{"compound": "AuCuO", "space_group": "Cmme", "system": "same cell size and shape as InCuO", "method": "GGA-PBE", "average distance from each atom to its closest neighbor [Å]": 2.047, "Au-site bond length averaged over the 2 nearest neighbours [Å]": 2.346}
{"compound": "AgCu2Sn", "space_group": "F-43m", "method": "GGA-PBE", "density ρ [g/cm^3]": 8.909, "average distance from each atom to its closest neighbor [Å]": 2.777, "a [Å]": 6.413, "Sn-site bond length averaged over the 8 nearest neighbours [Å]": 2.777}
{"compound": "ScTaO4", "space_group": "Cmc21", "method": "GGA-PBE", "remark": "doubtful", "direction-averaged hole mass m_h (harmonic mean) [m₀]": 1.496}
{"compound": "CoNiF4", "space_group": "Cmmm", "method": "LAK", "remark": "doubtful: it includes the strain energy of another functional's geometry", "heat of formation [eV atom⁻¹]": -2.6}
{"compound": "half-Heusler HfNiSi", "system": "under biaxial strain of +3% in the (001) plane, other dimensions fixed", "method": "GGA-PBEsol", "remark": "without LO-TO splitting", "top zone-centre optical mode [cm^-1]": 299}
{"compound": "Y2ScGaN4", "space_group": "R-3m", "method": "HSE06 hybrid DFT", "computed min. direct gap [eV]": 2.476}
{"compound": "Bi5SbTe6", "space_group": "P3m1", "method": "optB86b-vdW", "remark": "doubtful: it includes the strain energy of another functional's geometry", "heat of formation [eV atom⁻¹]": -0.2}
{"compound": "Ti6C5N", "space_group": "P-3m1", "method": "SevenNet-0 (machine-learned potential)", "volume [Å³/atom]": 10}
{"compound": "Sc3GaO6", "space_group": "R3", "system": "+3% biaxial strain in the (11-20) plane, other dimensions held", "method": "revTPSS", "computed min. direct gap [eV]": 4.333}
{"compound": "K2Ge2Cl3Br3", "space_group": "P-4m2", "method": "DFT-LDA", "computed min. direct gap [eV]": 0.325}
{"compound": "Ba3Si6N2O12", "space_group": "P-3", "system": "ε = +2% along [1-100], all other strain components zero", "method": "r2SCAN meta-GGA", "strain energy E_s [meV/atom]": 2.604, "axial stress under uniaxial loading (tensile positive) [GPa]": 3.352}
{"compound": "Fe2Ni5", "space_group": "R-3m", "system": "-0.75% biaxial strain in the (11-20) plane", "method": "MACE-MPA-0 (machine-learned potential)", "volume [Å³/atom]": 11}
{"compound": "InTe", "space_group": "R3m", "experiment": "InTe (I4/mcm): band gap 0.22 eV (polycrystal, optical absorption)", "method": "HSE06@PBE", "computed min. direct gap [eV]": 0.848}
{"compound": "Sn3S5Se", "space_group": "Cm", "method": "PET-OMat-S+D3(BJ) (machine-learned potential)", "incompressibility [GPa]": 35}
{"compound": "Li2NdIn", "space_group": "Fm-3m", "method": "PET-OMat-S (machine-learned potential)", "remark": "not the ground state", "volume [Å³/atom]": 22}
{"compound": "Ni2GeSi", "space_group": "Pmn21", "method": "GGA-PBE", "heat of formation [eV atom⁻¹]": -0.4}